Simulation summary

| Formula | Space group | System | Functional | Remark | Result | experimental value |
|---|---|---|---|---|---|---|
| orthorhombic Au2 Ba1 H1 | Imm2 | - | r²SCAN | - | mean atomic volume 22.2 A^3/atom | - |
| beta″-MgAl3 | - | - | anisotropic Eliashberg theory in r²SCAN | - | r2SCAN superconducting critical temperature from the anisotropic Eliashberg equations 0.4 K | - |
| orthorhombic Mg1 Nb2 O4 | Imm2 | temperature: 300 | Boltzmann equation in PET-MAD, on a structure that the potential relaxed and DFT didn't | - | directionally averaged lattice contribution to the thermal conductivity at 300 K (MLFF + BTE) 22.97 W/(m·K); lattice contribution to the thermal conductivity at 300 K, maximum over all directions (Boltzmann transport, machine-learnt potential) 33.86 W/(m·K); κ_L along the lowest-κ direction at 300 K (MLIP, BTE) 6.98 W/(m·K); max/min LTC anisotropy at 300 K (MLIP-BTE) 4.85; MLIP-BTE average κ_lat at 300 K with no isotope scattering 23.35 W/(m·K); mean ratio of phonon linewidth to phonon frequency at 300 K from the Boltzmann equation with MLIP force constants 0.7 % | - |
| monoclinic PtO2 (platinum dioxide) | C2/m | temperature: 300 | r²SCAN | - | lattice contribution to the thermal conductivity at 300 K, maximized over direction (Boltzmann equation, r2SCAN functional) 197.07 W/(m·K); lowest directional κ_L at 300 K (r2SCAN, phonon BTE) 37.27 W/(m·K); highest-to-lowest directional ratio of lattice thermal conductivity κ_l at 300 K obtained by solving the BTE with r2SCAN force constants 5.29; directionally averaged lattice thermal conductivity κ_l at 300 K for a monoisotopic composition (Peierls–Boltzmann equation, r2SCAN) 102.87 W/(m·K); mean relative phonon linewidth at 300 K (BTE, r2SCAN) 0.3 %; proportion of κ_L due to wave-like phonon tunnelling at 300 K (Boltzmann equation, r2SCAN) 0.0 % | - |
| cubic Bi1 La6 Pb1 | Fm-3m | - | r²SCAN | - | density 7.92 g/cc; energy relative to competing phases 45 meV per atom; density of states at the Fermi level 1.31 per eV per atom | - |
| trigonal Ag2 Cs1 H1 S2 | P3m1 | - | r²SCAN with independent particles and r²SCAN's gap, where absorption reaches 1 per μm | - | photon energy at which the absorption coefficient reaches 1 μm⁻¹ 0.79 eV | - |
| In6Te2Se7 | Cm | - | r²SCAN+rVV10 | - | enthalpy of formation -0.61 eV per atom | - |
| rhombohedral As1 I1 Mg2 | R-3m | - | r²SCAN+rVV10 | - | enthalpy of formation -0.93 eV per atom | - |
| tetragonal Cl4 Rb1 | I41/amd | - | r²SCAN+rVV10 | - | calculated band gap 0.00 eV | - |
| tetragonal Ag1 Cl1 Cs2 | P4/mmm | - | HSE06 | - | calculated lowest direct bandgap 1.75 eV | - |
| hexagonal Au1 Ga1 Hf1 | P63mc | element: Au | PBEsol, harmonic | - | PBEsol rms displacement of Au along one axis at 298 K 0.076 Å | - |
| orthorhombic Ba2 Bi1 Li3 Te3 | Pmm2 | - | r²SCAN+rVV10 | - | minimum plasma frequency over all directions 0.16 eV; free-carrier plasma frequency along the direction where it is highest 4.74 eV; v_F (rms) 11.94 10⁵ m/s; resistivity scaling figure of merit ρ_0 × λ 39.6 10⁻¹⁶ Ω m²; resistivity–mean free path product along the most favorable axis 26.2 10⁻¹⁶ Ω m²; current spin polarization P (majority minus minority) 0.0 % | - |
| rhombohedral Ba1 Te2 Y1 | R-3m | - | r²SCAN+rVV10, for the best-conducting or the mean polarisation | - | ħω_p of the lowest plasmon (most conductive polarisation or polarisation average) 1.56 eV | - |
| monoclinic B2 Na4 O5 | C2/c | - | a learned potential, on a structure that the potential relaxed and DFT didn't | - | mean atomic volume of the structure optimised with a machine-learned potential and not with DFT 11.13 A^3/atom; MLFF formation energy E_form of the MLFF-optimised structure without DFT re-optimisation -2.358 eV per atom; ΔE_MLIP vs. competing phases (MLIP-relaxed, not DFT-relaxed) -13 meV per atom | - |
| monoclinic La2 Mg1 O6 Zr1 | P21/c | - | r²SCAN | - | density 6.11 g/cc | - |
| ThMn2SiC | Cmcm | - | r²SCAN | - | net spin moment 0.00 μB per atom | - |
| trigonal As2 Ca1 O6 | P-31m | - | r²SCAN with independent particles and HSE06's gap | - | high-frequency dielectric constant ε_∞ in the independent-particle approximation 3.27; reciprocal dispersive power 57.0; polarization anisotropy of the absorption onset 0.03 eV; optical absorption coefficient α at 589 nm 0.00 per μm | - |
| MgAl2GeSb4 | I-4 | - | r²SCAN+rVV10 with independent particles and HSE06's gap, at long wavelengths | - | IPA birefringence Δn(0) in the static limit 0.061; long-wavelength refractive index (IPA) 3.46 | - |
| rhombohedral Cr2 S3 Sc2 Se3 | R3 | - | r²SCAN+rVV10 | - | enthalpy of formation -1.44 eV per atom | - |
| demicheleite-(Br) (bismuth sulfobromide) | Pnma | - | r²SCAN, of the electrons alone | - | optical anisotropy Δn 0.476; refractive index 2.741 | - |
| cubic Al2 Li1 Pt1 | Fm-3m | - | isotropic Eliashberg theory in PBEsol | - | superconducting transition temperature from isotropic Eliashberg theory 0.0 K | - |
| tetragonal AcOBr (actinium oxybromide) | P4/nmm | - | r²SCAN+rVV10 | - | density 7.77 g/cc; energy relative to competing phases -215 meV per atom; atomisation energy per atom 6.07 eV per atom | density 7.89 g/cm³ (tetragonal) |
| rhombohedral KAsF6 (potassium hexafluoroarsenate) | R-3 | - | r²SCAN+rVV10 | - | total (electronic + ionic) dielectric constant 4.7 | - |
| tetragonal Fe1 K2 Ni1 O4 | I-4 | - | r²SCAN+U | - | mean atomic volume 15.3 A^3/atom | - |
| tetragonal Be1 Ni2 Zn2 | I4/mmm | - | r²SCAN | - | density 7.82 g/cc; energy relative to competing phases 37 meV per atom; atomisation energy per atom 3.49 eV per atom; density of states at the Fermi level 0.32 per eV per atom | - |
| defect chalcopyrite cadmium gallium selenide | - | - | r²SCAN+D4 | - | m_e* 0.18 mₑ | electron mass 0.14 m_e (single crystal, 13 K, analysis of measured exciton spectra) |
| orthorhombic B4 Ti1 W2 | Immm | wavelength: 633, thickness: 10 | PBEsol | - | C* value in CIELAB colour space 5; total solar absorptance of a smooth, flat surface 37 %; visible light transmittance of a film 10 nm thick 25 %; bandwidth of hyperbolic dispersion 0.00 eV; ΔR between polarizations at 633 nm 1 points | - |
| rhombohedral BaSi2 (barium disilicide) | R-3m | - | r²SCAN+rVV10 | - | density 3.85 g/cc; energy relative to competing phases 234 meV per atom; atomisation energy per atom 4.19 eV per atom; density of states at the Fermi level 0.42 per eV per atom | BaSi2 (orthorhombic BaSi2 type, Pnma): density 3.54 g/cm³ |
| trigonal Bi1 Br3 Li2 Se1 | P3m1 | - | r²SCAN+D4 | - | density 4.60 g/cc; energy relative to competing phases 27 meV per atom | - |
| monoclinic N3 Na3 W1 | Cc | - | r²SCAN | without LO-TO splitting | maximum zone-center phonon frequency (no LO-TO splitting) 1001 cm⁻¹ | - |
| rhombohedral NaNO3 (sodium nitrate) | R32 | - | HSE06 | - | calculated band gap 4.97 eV | - |
| rhombohedral Br3 Ge1 Na1 | R3c | - | PBEsol | without LO-TO splitting | maximum zone-center phonon frequency (no LO-TO splitting) 196 cm⁻¹ | - |